DFT results

Within PET-OMat-S+D3(BJ) (machine-learned potential), GaCuI4 [I-4, No. 82] is found to have a mean phonon thermal conductivity κph at a temperature of 300 K of 0.797 W/(m K), an in-plane (⊥ c) lattice thermal conductivity at 300 K of 0.677 W/(m K), a c-axis lattice thermal conductivity at 300 K of 1.038 W/(m K) and a mean phonon thermal conductivity κph at 300 K, excluding phonon-isotope scattering of 0.799 W/(m K). Within r²SCAN, IrLiS2 [P-3m1, No. 164] is found to have a mean phonon thermal conductivity κph at a temperature of 300 K of 13.72 W/(m K), an in-plane (⊥ c) lattice thermal conductivity at 300 K of 19.50 W/(m K), a c-axis lattice thermal conductivity at 300 K of 2.180 W/(m K) and a mean phonon thermal conductivity κph at 300 K, excluding phonon-isotope scattering of 13.87 W/(m K). wakefieldite (yttrium vanadate) was studied in PBEsol, where its mean phonon thermal conductivity κph at a temperature of 300 K equals 8.569 W/(m K), its in-plane (⊥ c) lattice thermal conductivity at 300 K equals 7.538 W/(m K), its c-axis lattice thermal conductivity at 300 K equals 10.63 W/(m K) and its mean phonon thermal conductivity κph at 300 K, excluding phonon-isotope scattering equals 8.577 W/(m K). In the lab, it shows a thermal conductivity of 9.5 W/(m K) (single crystal, along c, undoped, approximate literature average) and a thermal conductivity of 8.9 W/(m K) (in the basal plane, 295 K, quasi-one-dimensional flash method). Cd2MgS3 [Immm, No. 71] was studied in PET-OMat-S (machine-learned potential), where its mean phonon thermal conductivity κph at a temperature of 300 K equals 2.058 W/(m K) and its mean phonon thermal conductivity κph at 300 K, excluding phonon-isotope scattering equals 2.064 W/(m K). Within PBEsol, zinc-blende mercury(II) selenide [F-43m, No. 216] is found to have a mean phonon thermal conductivity κph at a temperature of 300 K of 1.475 W/(m K) and a mean phonon thermal conductivity κph at 300 K, excluding phonon-isotope scattering of 1.478 W/(m K). In the lab, HgSe (F-43m) shows a thermal conductivity of 1 W/(m K) (300 K, lattice part). Within PET-MAD-S 1.6 (machine-learned potential), Ti3GeO8 [C222, No. 21] is found to have a mean phonon thermal conductivity κph at a temperature of 300 K of 8.365 W/(m K) and a mean phonon thermal conductivity κph at 300 K, excluding phonon-isotope scattering of 8.411 W/(m K). Within PBEsol, ordered In0.375Ga0.625Sb [I-4m2, No. 119] is found to have a mean phonon thermal conductivity κph at a temperature of 300 K of 11.14 W/(m K), an in-plane (⊥ c) lattice thermal conductivity at 300 K of 11.32 W/(m K), a c-axis lattice thermal conductivity at 300 K of 10.78 W/(m K) and a mean phonon thermal conductivity κph at 300 K, excluding phonon-isotope scattering of 11.22 W/(m K). Within PET-OMat-S (machine-learned potential), tetragonal lanthanum orthovanadate [I4_1/amd, No. 141] is found to have a mean phonon thermal conductivity κph at a temperature of 300 K of 6.328 W/(m K), an in-plane (⊥ c) lattice thermal conductivity at 300 K of 5.232 W/(m K), a c-axis lattice thermal conductivity at 300 K of 8.521 W/(m K) and a mean phonon thermal conductivity κph at 300 K, excluding phonon-isotope scattering of 6.337 W/(m K). Within PET-OMat-S (machine-learned potential), Mg2BaP2 [I4/mmm, No. 139] is found to have a mean phonon thermal conductivity κph at a temperature of 300 K of 3.522 W/(m K), an in-plane (⊥ c) lattice thermal conductivity at 300 K of 4.499 W/(m K), a c-axis lattice thermal conductivity at 300 K of 1.567 W/(m K) and a mean phonon thermal conductivity κph at 300 K, excluding phonon-isotope scattering of 3.614 W/(m K). ordered Ga0.25Al0.75As [R3m, No. 160] was studied in PET-MAD-S 1.6 (machine-learned potential), where its mean phonon thermal conductivity κph at a temperature of 300 K equals 43.18 W/(m K), its in-plane (⊥ c) lattice thermal conductivity at 300 K equals 49.90 W/(m K) and its mean phonon thermal conductivity κph at 300 K, excluding phonon-isotope scattering equals 43.59 W/(m K). Within r²SCAN, cubic boron monophosphide is found to have a mean phonon thermal conductivity κph at a temperature of 300 K of 472.2 W/(m K) and a mean phonon thermal conductivity κph at 300 K, excluding phonon-isotope scattering of 525.0 W/(m K). In experiments on it, the thermal conductivity is 500 W/(m K) (cubic, 298 K). AlSb [F-43m] (-1.2% biaxial strain in the (001) plane) was studied in PET-MAD-S 1.6 (machine-learned potential), where its mean phonon thermal conductivity κph at a temperature of 300 K equals 45.12 W/(m K), its in-plane (⊥ c) lattice thermal conductivity at 300 K equals 44.08 W/(m K), its c-axis lattice thermal conductivity at 300 K equals 47.20 W/(m K) and its mean phonon thermal conductivity κph at 300 K, excluding phonon-isotope scattering equals 46.19 W/(m K). In experiments on unstrained AlSb (F-43m), the thermal conductivity is 57 W/(m K) (300 K, lattice part). In experiments on unstrained AlSb (cubic, F-43m), the thermal conductivity is 0.57 W/(cm K) (300 K). In experiments on unstrained AlSb (zincblende, F-43m), the thermal conductivity is 0.56 W/(cm K) (300 K).